Simulation summary

Crystal  Space group  System  Method  Remark  Result  observed
vacuum-separated Hf0.5Zr0.5O2 (110) slab containing 8 cation planes and constructed from the tetragonal structure (space group P42/nmc)  -  indexed on a 3.6 × 3.6 × 5.2 Å cell, Hf and Zr in alternate planes, in-plane lattice relaxed, with areas as cut, bare  HSE06 on r2SCAN+rVV10 geometries  this method missed its lab check; the k-mesh can miss a band edge  E_vac − E_VBM(bulk) averaged over both surfaces 9.02 eV  -
amorphous In-Ga-Zn-O (In:Ga:Zn = 5:1:6)  -  In atom (bonded to 6 O at 2.13 to 2.23 Å), quenched structure 2, no defects  DFT (r2SCAN)  such values missed their lab check, which had only other elements; a learned potential made the glass  ¹¹⁵In nuclear quadrupole coupling constant (C_Q) -101 MHz; η (EFG) 0.42  -
cubic GaAs  -  C_Ga defect, defects of charge -1 at 1 × 10²⁰ cm⁻³, no scattering by free electrons or holes  HSE06 (partly with r2SCAN force constants) + T-matrix and Boltzmann transport  the same calculation in r2SCAN missed its lab check on dopants that give free carriers; from a small supercell, whose images affect the defect strongly; the force constants are rough  κL (300 K, defect mass perturbation only) 38.2 W/mK  -
H-terminated Si0.5Ge0.5(100)-(2×1) (one H per dimer atom)  -  C atom (in C2H6N; bonded to 3 H and N; one of 2 alike) of reacted Sn(NMe2)4 (split into C6H18N3Sn (on Ge) and C2H6N (on Si)), 0.82 nm⁻² coverage  r2SCAN+rVV10  one random arrangement of the alloy; other products may be lower  C-H bond length (min) 1.09 Å; length of the longest carbon–hydrogen bond 1.10 Å; internuclear distance of the carbon-nitrogen bond 1.45 Å; height h above the top non-H atom of the adsorbate-free slab 2.3 Å  -
bixbyite In2O3  Ia-3  interstitial O, net spin 1 μB at charge +1 and 0 μB at charge 0  hybrid DFT (HSE06)  from an extrapolated curve; such values missed their lab check  relaxation energy in charge state +1, from the equilibrium geometry of charge state 0 1.19 eV; Huang–Rhys factor in charge state +1, starting from the geometry of charge state 0 33  -
the gas-phase reaction Al(CH2CHCH2)(CH3)2 → Al(CH3) + CH3CH2CHCH2  -  -  transition-state theory on ωB97M(2)//PBE0-D3(BJ) with Lindemann falloff  the same calculation in ωB97M-V missed its lab check on main-group rates  log10 k(T, p) in s⁻¹ for T = 300 °C, p = 100 Pa, bath gas N2 -11.1  -
3-atom Sn cluster on α-SiO2(101) (cristobalite) with a surface F density of 4.9 nm⁻²  -  lowest-energy isomer identified, without surface reaction  DFT-PBEsol  the same calculation in r2SCAN+rVV10 missed its lab check; the program warned about an electronic state  E_bind per atom, free-atom reference (positive = stable) 2.08 eV  -
InGaZnO4 with an amorphous structure  -  O atom (bonded to 2 In and 2 Ga; 3.98 Å from the defect) at interstitial H (charge -1; as H on metal; nearest metals Ga at 1.8 Å, In at 2.0 Å, Ga at 2.9 Å, In at 2.9 Å and In at 3.0 Å)  HSE06 on r2SCAN geometries  such values missed their lab check; a learned potential made the glass; usually not the lowest form at this charge; the sign means little, as η is near 1  nuclear quadrupole coupling constant C_Q of ¹⁷O 2.78 MHz  -
gas-phase dissociative electron attachment e⁻ + Ta(NEt)H3 → TaH3 + NEt⁻  -  -  PBE0-D3(BJ)//ωB97X-D3(BJ)  not checked against measurements  thermodynamic energy threshold E_thr at 0 K 6.21 eV  -
LaCuSi  P63/mmc  -  DFT (r2SCAN)  -  a-axis lattice constant 4.215 Å; cell length c 8.388 Å  a = 4.265, c = 8.154 Å (diffraction)
bare Ru(0001) vs. methylated a-SiO2 as a SiOCH model (2.8 nm⁻² Si-CH3, 1.4 nm⁻² OH)  -  initial uptake of bis(ethylcyclopentadienyl)ruthenium after the inhibitor thiophene (100 Pa; a full layer wherever it stays), P_prec = 10 Pa  transition-state theory on optB88-vdW//r2SCAN+rVV10 (no better than guessing on published processes)  r2SCAN+rVV10 missed its lab check on sticking probabilities; first steps on ideal surfaces, not a film's selectivity; one patch of a glass that a learned potential made; the slab may have a lower form; this approach missed its lab check on selectivity; uptake on Ru(0001) is rough; uptake on SiOCH may be too high  lg of the substrate-to-substrate uptake rate ratio, Ru(0001) divided by SiOCH, T = 250 °C 10.5; lg of the substrate-to-substrate uptake rate ratio, Ru(0001) divided by SiOCH, T = 350 °C 8.0  -
a-Si3N4 with 4.3 NH2/nm² and 4.3 NH/nm²  -  etch step (*N)2(*NH)Si(NH2) + HF(g) → (*N)2SiF(NH2)···*NH2 (HF adding across the Si-N back bond (to *NH), with a neighbouring group of the surface as the proton's relay), at the Si that starts bonded to N at 1.71, N at 1.71, N at 1.81 and N at 1.85 Å, 1.16 nm² cell  r2SCAN+rVV10  this method missed its lab check on barriers; a higher saddle may lie on the way; its edge-sharing tetrahedra may be unusually reactive; one patch of a glass that a learned potential made; one site of one small amorphous model; other bonds change too; the saddle covers only a later part of the step; the saddle covers only part of the step; the surface is metastable, as it has a lower form  activation energy of the reverse reaction 3.58 eV  -
α-PbO2-type TiO2 with 1 Sc for Ti and 1 P for Ti in 8 formula units  -  lowest arrangement found, stress-free, space group P1  r2SCAN+rVV10  not checked against measurements; the α-PbO2-type cell is partly reconstructed; the α-PbO2-type cell's phonons weren't tested  average Ti–ligand bond length 1.920 Å; Ti effective coordination number 5; average P–ligand bond length 1.562 Å; P effective coordination number 4; average Sc–ligand bond length 2.111 Å; Sc effective coordination number 5.6  -
Ia-3 phase of In2O3 in which tungsten substitutes for 6.25% of the indium atoms (1.9×10²¹ dopants per cm³)  -  periodically repeated neutral dopants, site with 6 O neighbors and point symmetry 2, r2SCAN lattice constants of the pristine host, no SOC  DFT (r2SCAN)  not checked against measurements; another form is close in energy, and other methods may prefer it; one dopant per cell can't show mixed charge states  ratio of free-electron concentration to dopant concentration 1  -
amorphous In-Ga-Zn-O (In:Ga:Zn = 2:2:1)  -  In atom (bonded to 5 O at 2.09 to 2.23 Å) (the higher in coupling of 2 such), quenched structure 5, no defects  DFT (r2SCAN)  such values missed their lab check, which had only other elements; a learned potential made the glass  ¹¹⁵In nuclear quadrupole coupling constant (C_Q) 285 MHz; η (EFG) 0.39  -
amorphous In-Ga oxide (In:Ga = 1:5)  -  O atom (bonded to 3 Ga at 1.82 to 2.32 Å), defect-free, quenched sample 2  DFT (r2SCAN)  such values missed their lab check; a learned potential made the glass  nuclear quadrupole coupling constant C_Q of ¹⁷O 5.01 MHz; η (EFG) 0.36  -
gaseous In(NEtMe)2  -  name: bis(ethylmethylamido)indium  r2SCAN-D4//ωB97X-D3(BJ)  not checked against measurements  ionization energy without geometry relaxation 6.55 eV; vertical electron affinity 1.26 eV; electron affinity E(optimized neutral) − E(optimized anion) 1.83 eV; vertical photodetachment energy of the anion 1.92 eV  -
clean ruthenium (0001) surface  -  reaction Ru(PhEt)(Et-chd) → Ru(PhEt)* + Et-chd* (Ru(PhEt)(Et-chd) = (1-ethyl-1,4-cyclohexadiene)(ethylbenzene)ruthenium) at a full inhibitor layer of ethanol (bound by EtOH → C2H5O* + ½ H2; 5.7 per nm²), surface cell area 1.57 nm², p = 10 Pa  transition-state theory on optB88-vdW//r2SCAN+rVV10  not checked against measurements; from a constrained structure, not a true saddle; the final products' energy is unknown; the inhibitors move aside, over an unknown barrier; with estimated vibrations  log10 of the net rate per site in s⁻¹ at 150 °C, for this reaction in the absence of competing ones -51.3; log10 of the net rate per site in s⁻¹ at 250 °C, for this reaction in the absence of competing ones -41.6; log10 of the net rate per site in s⁻¹ at 350 °C, for this reaction in the absence of competing ones -34.9  -
amorphous In-Ga-Zn-O (In:Ga:Zn = 3:1:2)  -  In atom (with a share of the trapped electrons; neighbours O at 2.11, 2.17 and 2.30 Å; nearest metal In at 2.82 Å; 3.38 Å from the defect) at interstitial H (charge -1; as a hydroxyl; nearest metals Zn at 2.2 Å, In at 2.5 Å, In at 2.7 Å, Ga at 3.3 Å and Ga at 3.3 Å)  DFT (r2SCAN)  not checked against measurements; a learned potential made the glass; the structure isn't a minimum in HSE06; it may ionize in a larger cell; metals trap two of the electrons, and in HSE06 such forms are almost never as stable as charge +1; includes a lasting rearrangement of the glass; without the cell's charged background, about 0.2 eV higher per unit of positive charge; with the core hole its sign may differ  initial-state In 1s core-level binding energy shift relative to the In average in the defect-free film 0.72 eV; initial-state contribution to the In 1s binding energy shift, referenced to the same atom with no defect present 0.64 eV  -
O vacancy in the near-interface region of amorphous SiO2 on a single MoS2 layer  -  2.7 Å from interface 1 in a-SiO2, coordinated by 2 Si  r2SCAN+rVV10  one site in one model; one charge is only metastable; not converged with the cell's size; the same calculation in HSE06 missed its lab check  Et − EV (+2/0, ML MoS2) -0.20 eV  -
the gas-phase dissociation GeCl3(SMe) → GeCl2(SMe) + Cl  -  -  r2SCAN-D4//ωB97X-D3(BJ)  not checked against measurements  BDE(0 K) 3.68 eV  -
an adlayer of SiH on Sc/Si-terminated ScSi(010) (axes c < a < b)  -  1.16 nm² cell  RPBE//rev-vdW-DF2  not checked against measurements; the program warned about an electronic state  average formation energy per adsorbate at a coverage of 12.0 nm⁻², relative to gas-phase SiH4 and H2 0.18 eV; average formation energy per adsorbate at a coverage of 13.8 nm⁻², relative to gas-phase SiH4 and H2 0.29 eV  -
WCl5 adsorbate on a fluorinated m-HfO2(-111) slab, 18.3 F atoms/nm²  -  adsorbed as the whole molecule, 0.76 per square nanometre  r2SCAN+rVV10  the surface is metastable, as it has a lower form; a bond of the surface opens  shortest bond from adsorbate Cl to surface Hf 2.49 Å; shortest bond from adsorbate W to surface F 2.13 Å; largest Δr(W–Cl) upon adsorption 0.334 Å  -
clean C54 TiSi2(001) surface  -  surface Ti atom (bonded to H and 8 Si, and to C of the adsorbate; level with the adsorbate-free surface's top heavy atom) beside reacted Pt(MeCp)Me3 (split into C3H9Pt (on Si and Ti) and C6H7 (on Ti)), 0.64 nm⁻² coverage  r2SCAN ΔSCF on r2SCAN+rVV10 geometries  its lab check passed, but had no case like this; the thin slab distorts; the surface is metastable, as it has a lower form; other products may be lower  ΔEB(Ti 2p3/2) relative to the substrate line 0.74 eV; Ti 2p3/2 CLS in the initial-state approximation, relative to the substrate peak 1.09 eV; Ti 2p3/2 core-level shift from the substrate line (final-state part only) -0.35 eV  -
polar orthorhombic (Pca21) Hf0.5Zr0.5O2 with Ca on 3.12% of the cation sites and compensating vacancies on 1.56% of the O sites  -  (111) film at -2% biaxial strain, one quasi-random Zr16Hf15CaO63 cell, single domain, axis 1 the long one and 3 along the polarization as counted from fluorite  DFT (LDA)  not checked against measurements  piezoelectric coefficient e33 -2.09 C/m2; piezoelectric coefficient e31 -0.63 C/m2; piezoelectric coefficient e32 -1.73 C/m2; piezoelectric coefficient e15 -0.03 C/m2; piezoelectric coefficient e24 0.75 C/m2  -
amorphous In-Ga-Zn-O (In:Ga:Zn = 2:1:2)  -  O atom (bonded to 1 In and 3 Zn; 3.50 Å from the defect) at an O vacancy holding two H (charge 0; as two H on metals; the missing O was bonded to 1 In, 1 Ga and 2 Zn; nearest metals Zn at 2.0 Å, Zn at 2.0 Å, Ga at 2.5 Å, In at 2.8 Å and Zn at 3.1 Å)  LAK on r2SCAN geometries  such values missed their lab check; a learned potential made the glass; includes a lasting rearrangement of the glass  nuclear quadrupole coupling constant C_Q of ¹⁷O 1.49 MHz  -
diamond (C)  -  C_i defect, charge +1, spin 1/2, about D2 symmetry, nucleus: C with 4 C at 1.41 to 1.58 Å, 1.41 Å from the atom with the most spin, mean of 4 alike  hybrid DFT (HSE06)  -  isotropic ¹³C hyperfine coupling constant 18.4 MHz; ¹³C anisotropic hyperfine parameter b (A∥ = a + 2b) 3.60 MHz; net spin within the atom's Voronoi cell 0.017 electrons; local s-channel spin population (PAW-sphere projection) 0.002 electrons; net p-electron spin within the atom's projector augmented-wave sphere 0.002 electrons  -
(110) surface of germanium with every outermost atom terminated by a single hydrogen atom  -  etch step (*Ge)(*GeH)2GeF + HCl(g) → (*Ge)(*GeH)GeClF + *GeH2 (HCl breaking the Ge-Ge chain bond), supercell cross-section 1.36 nm²  transition-state theory on rev-vdW-DF2//r2SCAN+rVV10  r2SCAN+rVV10 missed its lab check on barriers  log10(r/s⁻¹) for barrier crossing per vacant site from the gas at 1 Torr and 25 °C -20.6; log10(r/s⁻¹) for barrier crossing per vacant site from the gas at 1 Torr and 250 °C -10.3; log10(r/s⁻¹) for barrier crossing per vacant site from the gas at 1 Torr and 600 °C -4.7; log10(k/s⁻¹) for barrier crossing from the adsorbed state at 25 °C -16.1; log10(k/s⁻¹) for barrier crossing from the adsorbed state at 250 °C -3.8; log10(k/s⁻¹) for barrier crossing from the adsorbed state at 600 °C 2.7  -
AlMe3 adsorbed on amorphous Al2O3 with 7.2 F per nm²  -  adsorbed as the whole molecule, 0.90 per square nanometre  RPBE-D3//r2SCAN+rVV10  not checked against measurements; partly dissociated, with a bond stretched by over 18%; one small patch, and a learned potential made the glass; the surface is metastable, as it has a lower form; at best metastable, as a reacted form is lower in r2SCAN+rVV10; a bond of the surface opens  adsorption energy relative to ½ Al2Me6 -0.91 eV  -
substitutional Sn on the Se site in freestanding 2H-WSe2 monolayer  -  -  rev-vdW-DF2  a lower bound, as the guest's own compounds aren't counted; not checked against measurements  uncharged-defect formation energy (W-rich, μ_Sn from bulk α-Sn) 2.13 eV; uncharged-defect formation energy (Se-rich, μ_Sn from bulk α-Sn) 2.87 eV  -
amorphous In-Ga-Zn-O (In:Ga:Zn = 2:1:1)  -  Zn atom (bonded to 5 O at 1.99 to 2.47 Å), quenched structure 6, no defects  r2SCAN with semicore states  such values missed their lab check; a learned potential made the glass  C_Q(⁶⁷Zn) -8.1 MHz  -
As dangling bond with mixed Al/Ga/In back bonds (one of each) near the As-terminated In0.5Ga0.5As(001)/Al2O3 interface  -  0.8 Å into the In0.5Ga0.5As from interface 2, the lower As-terminated (001) face of In0.5Ga0.5As against Al2O3, Fermi level at the VBM of In0.5Ga0.5As, against H2 molecules  hybrid DFT (HSE06)  one site in one model; the carrier is trapped on other atoms nearby; not checked against measurements  defect formation energy from the H-passivated site, charge state 0 0.39 eV  -